Calculated properties

At the DFT (LDA) level, the (001) surface of Ti2Ge (space group I4/mmm) (21.4 Å film) shows a calculated band gap of 0.00 eV. According to DFT-r2SCAN, CaTaN2 (space group R-3m) has an energy of formation of -1.43 eV per atom. In the lab, it shows a formation enthalpy of -643.7 kJ/mol (powder, high-temperature oxide melt drop solution calorimetry). According to PBEsol+DMFT, Be substituting for Fe in CoFe (space group Pm-3m) (1 in 16) has a largest lasting moment of a d shell in the paramagnet of 2.338 μB and a largest instantaneous moment of a d shell of 2.639 μB. According to DFT (LDA), Na₃B₂₀ (space group P2/m) has a density of states within about 0.4 eV of the Fermi level of 0.092 states/eV per atom. At the DFT (LDA) level, a neutral scandium antisite on the indium site (ScIn) (site 3 of 3) in Sc₂In₃AlN₆ (space group Pmm2) (48-atom cell, from the pure elements) (remark: doubtful: it includes the strain energy of another functional's geometry) shows a defect formation energy of -4.76 eV. At the MACE-MPA-0 (machine-learned potential) level, Al₈P₅BiAs₂ (space group Pm) shows a bulk modulus of 85 GPa. At the DFT-r2SCAN level, In₃Ga₂AlP₄Sb₂ (space group Cm) shows a volume of 25.9 Å³ per atom. According to PET-OMat-S (machine-learned potential), HfIrSn (space group F4̄3m) (remark: without LO-TO splitting) has a top optical phonon of 143 cm⁻¹. According to DFT-HSE06, a fluorine-for-oxygen substitution (FO) (next to 1 Pt and 2 Sn) in SnPtO₄ (space group I4₁md) (1 in 16) has a lattice constant a of 6.590 Å, a lattice constant c of 6.382 Å, a mean distance from the doped site to its 3 nearest neighbours of 2.160 Å and a change in volume per atom of 1.694 %. At the DFT-HSE06 level, a (001)-oriented tetragonal barium molybdate surface (9.5 Å film) shows a calculated smallest direct gap of 5.628 eV. When bulk BaMoO4 (scheelite, I41/a) is measured, the optical gap is 4.3 eV (powder, solid-state synthesis at 900 C, crystallite size 154 nm, UV-Vis absorption). According to DFT-HSE06, a ruthenium-for-rhodium substitution (RuRh) in LiScRhSb (space group F4̄3m) (1 in 8) (remark: doubtful: it includes the strain energy of another functional's geometry) has a substitution energy of 1.39 eV. According to DFT-PBEsol, the (11-20) surface of TiPdGe (space group P-6m2) (8.5 Å film) has a work function of 4.47 eV. At the DFT-r2SCAN level, a (101̄0)-oriented MnNi₃Ga₂ surface (space group P3̄m1) (10.5 Å film) shows a work function of 4.72 eV. According to DFT-PBEsol, a platinum-for-rhodium substitution (PtRh) (4-fold site) in La₂Rh₃CuAl₄ (space group P4̄m2) (1 in 12) has a substitution energy of -0.60 eV. According to DFT-r2SCAN, a zinc-for-cobalt substitution (ZnCo) (next to 11 Co and 1 Ga) in Co₈Ga (space group I4/mmm) (4.17% Zn) has a density of states within about 0.4 eV of the Fermi level of 0.734 states/eV per atom, a spin polarisation near the Fermi level of -63.34 %, a net spin moment of the cell of 39.49 μB and a largest spin moment on one atom of 1.806 μB. According to DD-r²SCANH, K₃Cd₃OCl₈ (space group P1) (far pair) has a calculated gap between filled and empty levels of 4.580 eV, a net spin moment of the cell of 2 μB and a largest spin moment on one atom of 0.886 μB. At the DFT (LDA) level, a (110)-oriented MgPd₂Sb surface (space group Fm3̄m) (11.4 Å film) shows a work function of 4.50 eV. According to DFT-r2SCAN, a zinc-for-molybdenum substitution (ZnMo) (site 2 of 2) in beta′-molybdic oxide (1 in 8) has a lattice constant a of 7.271 Å, a lattice constant b of 7.536 Å, a lattice constant c of 10.82 Å, a mean distance from the doped site to its 6 nearest neighbours of 2.035 Å and a change in volume per atom of 2.053 %. At the r²SCAN+SOC level, YSc2Al (space group P4/mmm) shows a density of states within about 0.4 eV of the Fermi level of 1.190 states/eV per atom. According to DFT-r2SCAN, the neutral tantalum vacancy (VTa) in Mg₃TiTa₃N₈ (space group R3̄m) (30-atom cell) has a density of states within about 0.4 eV of the Fermi level of 0.202 states/eV per atom. According to DFT-PBEsol, a (100)-oriented ordered Cd₀.₅Hg₀.₅S surface (space group Pna2₁) (10.8 Å film) has an ionization potential of 5.71 eV. According to r²SCAN+D3(BJ)-ATM, the (001) surface of Sr3AgIn (space group Cmcm) (11.3 Å film) has a work function of 2.91 eV. At the r²SCAN+rVV10 level, the (100) surface of SrCo2Ga5 (space group Immm) (7.9 Å film) shows a surface energy of 1.46 J/m². According to BEEF-vdW, BaMoO3 (space group P63/mmc) has a density of states within about 0.4 eV of the Fermi level of 0.382 states/eV per atom.